{"compound": "ZnCd4Te5", "space_group": "R3m", "method": "the study of doping limits (r2SCAN+rVV10, against HSE06's band edges)", "n-type doping limit (E_CBM − EF) [eV]": -0.12, "VBM-referenced Fermi energy at the hole-doping limit [eV]": -0.31}
{"compound": "LiMg4ScP4O16", "space_group": "P-1", "method": "HSE", "computed direct band gap [eV]": 6.57}
{"compound": "Lu2O4", "space_group": "C2/m", "method": "r2SCAN+U, at the ground state's structure", "estimated depth of the Ce³⁺ 5d level below the conduction band edge [eV]": 0.45}
{"compound": "InNb2", "space_group": "I4/mmm", "method": "r²SCAN", "shear modulus [GPa]": 72, "modulus of elasticity [GPa]": 184}
{"compound": "Li5GeP3", "space_group": "C2/c", "method": "r²SCAN", "shear modulus [GPa]": 33, "modulus of elasticity [GPa]": 77}
{"compound": "Zn12Mg3CaS16", "space_group": "I-43m", "method": "evGW0", "computed bandgap [eV]": 4.19}
{"compound": "Ni2LaGe2", "space_group": "I4/mmm", "method": "r²SCAN", "V/N [Å3/atom]": 17.3}
{"compound": "Ta24W7Fe", "space_group": "Fmmm", "method": "r²SCAN", "bulk modulus B0 [GPa]": 220}
{"compound": "MgHf5N6", "space_group": "C2/m", "method": "r²SCAN", "remark": "96% if the elements aren't told apart", "fractional area of the dominant set of symmetry-equivalent faces on the Wulff polyhedron [%]": 66}
{"compound": "Zn2PN3", "space_group": "Cmc2_1", "method": "r²SCAN", "mh* along the heaviest direction [m_e]": 1.97, "energy separation between the highest and second-highest valence bands at the VBM k-point [eV]": 0.79, "minimum splitting between the top two valence bands near the VBM [eV]": 0.60, "abs(Ev↑ − Ev↓) [eV]": 0.00}
{"compound": "AgB3O5", "space_group": "Pna2_1", "method": "r²SCAN", "bulk modulus B0 [GPa]": 131}
{"compound": "GaZn3Zr2", "space_group": "R-3m", "system": "(01-15) facet", "method": "r²SCAN", "surface energy per unit area [J m-2]": 1.67}
{"compound": "Rh6VTi5", "space_group": "P4/mmm", "system": "(111) facet", "method": "r²SCAN", "surface energy per unit area [J m-2]": 2.24}
{"compound": "CdMg2TeSe2", "space_group": "P3m1", "method": "r2SCAN+rVV10", "density [g/cc]": 4.28, "E_compound − E_competing phases [meV/atom]": 65, "cohesive energy Ec [eV/atom]": 3.23}
{"compound": "PbSb2O6", "space_group": "P-31m", "method": "HSE", "computed direct band gap [eV]": 3.86, "computed fundamental gap including spin–orbit effects [eV]": 3.33, "density [g/cc]": 6.84, "E_compound − E_competing phases [meV/atom]": -108, "lab value": "band gap 3.54 eV (powder, UV-vis diffuse reflectance)"}
{"compound": "MoBi6O12", "space_group": "R-3", "system": "neutral O-site vacancy (V_O)", "method": "r²SCAN", "ΔM_tot per vacancy [μ_B]": 0.00}